Simulation summary

crystal  space group  case  method  volume [Å³ per atom]  measured
InBi  P4/nmm  +2.4% [001] uniaxial strain  PBEsol  29.5  unstrained InBi (P4/nmm): volume = 29.88 Å³/atom (diffraction)
hcp La  -  -  PBE  37.9  La (Fm-3m): volume = 37.30 Å³/atom (diffraction)
ordered Na₀.₇₅Li₀.₂₅S  P3̄m1  (0001)-plane biaxial strain: -2.4%  PBEsol  19.4  -
zincblende AlP  F4̄3m  (110)-plane biaxial strain: -0.5%  GFN1-xTB (tight binding)  21.3  -